First-principles data

At the GGA-PBEsol level, CdCl2-type nickel(II) chloride shows a largest local spin magnetic moment μ_spin of 1.456 Bohr magnetons. Experiment gives NiCl2 (R-3m) an ordered moment of 2.11 μB (for Ni).

According to GGA-PBE, tetragonal Hf2AgCd [P4mm, #99] (ε_biax = +1.5% in the (001) plane) has a V/N of 21.1 Å^3/atom.

According to MACE-MPA-0 (machine-learned potential), RuRhCo8 [P3m1] (-2% uniaxial strain along [11-20]) has a strain energy of 4.554 meV atom⁻¹ and a longitudinal stress in uniaxial tension (+) or compression (−) of -6.394 GPa.

According to GLLB-SC, orthorhombic ordered Cd0.5Zn0.5S0.5Se0.5 [Pmm2, #25] has a calculated direct band gap of 2.046 eV. As measured, Cd0.5Zn0.5S0.5Se0.5 (wurtzite, P63mc) has a band gap of 2.45 eV (film, 300 K, optical transmission).

According to r²SCAN, α-quartz SiO2 [P3221] (at 6 GPa) has a static k value of 4.7. In experiments on SiO2 (quartz, P3121) at ambient pressure, the static permittivity is 4.5 (at 1.8 GHz).

According to HSE, rutile TiO2 [P42/mnm] (+2% uniaxial strain along [001]) has a calculated direct band gap of 3.356 eV. When unstrained TiO2 (rutile, P42/mnm) is measured, the smallest direct gap is 3.2 eV.

According to GGA-PBE, rhombohedral HfMoCN [R3m, #160] has a density of states within about 0.2 eV of the Fermi energy of 0.511 states/eV per atom.

According to r²SCAN, monoclinic ordered Mg0.25Cd0.75S0.375Se0.625 [Cm, #8] (ε_biax = +2% in the (001) plane) has a cell parameter a of 29.09 angstrom, a lattice parameter b of 4.331 angstrom, a unit-cell parameter c of 7.218 angstrom, a ρ of 4.613 g/cm3, a mean distance to the closest neighbouring atom of 2.569 angstrom and a smallest first-neighbour distance of sulfur of 2.458 angstrom.